At the r²SCAN level, hexagonal Al₂Pd₃Ca (#191) shows an atomic volume of 17.7 Å³/atom.
According to HSE06, tetragonal ZnAu₂Pd₉ (#123) has a density of states N(E) averaged over approximately E_F ± 0.4 eV of 0.702 states/eV per atom.
According to HISS, Mn2NiO8 (P-3) has a theoretical E_gap of 2.28 eV.
At the PET-OMat-S (machine-learned potential) level, monoclinic RuFeP₂ (#5) shows an atomic volume of 12.9 Å³/atom.
According to PBEsol, a (11-20) film of ScMoC2 (about 8 Å thick (on the ordered crystal's own axes), with Y for the outermost Sc) has a density of states N(E) averaged over approximately E_F ± 0.2 eV of 0.455 states/eV per atom, a near-E_F spin polarization of -3.02 % and a maximum spin magnetic moment on a single atom of 0.245 μB.
According to HSE06, the (100) orthorhombic GaFe₅ surface (#65) (t_film = 5.9 Å) has a density of states N(E) averaged over approximately E_F ± 0.2 eV of 0.322 states/eV per atom, a near-E_F spin polarization of -31.87 % and a maximum spin magnetic moment on a single atom of 3.223 μB.
According to r2SCAN+SOC, monoclinic Ti₃Zr₅N₈ (#10) has a density of states N(E) averaged over approximately E_F ± 0.4 eV of 0.372 states/eV per atom.
At the GAM level, a Zn_Ga center in tetragonal GaInCu₂Se₄ (#121) (1 out of 4) shows a ΔE_sub of 0.47 eV.
According to GAM, C substituting for B in HfCo2B2 (I4/mmm) (1 in 10) has a density of states N(E) averaged over approximately E_F ± 0.4 eV of 0.490 states/eV per atom.
According to HSE06+D3(BJ), a Sn_In center in trigonal Bi₂In₂Te₅ (#164) (1 out of 8) (remark: doubtful: it includes the strain energy of another functional's geometry) has a ΔE_sub of 0.02 eV.
According to HSE06, a V_In⁰ center (site 4 of 5) in orthorhombic Ga₂In₅P₅As₂ (#44) (supercell size: 28 atoms, reference: pure elements) (remark: doubtful: it includes the strain energy of another functional's geometry) has a defect formation enthalpy ΔH_f of 5.18 eV.
At the PBEsol level, KNbO3 (P4mm) shows an atomic volume of 12.8 Å³/atom. Experiment gives it a volume of 12.98 Å³/atom (diffraction).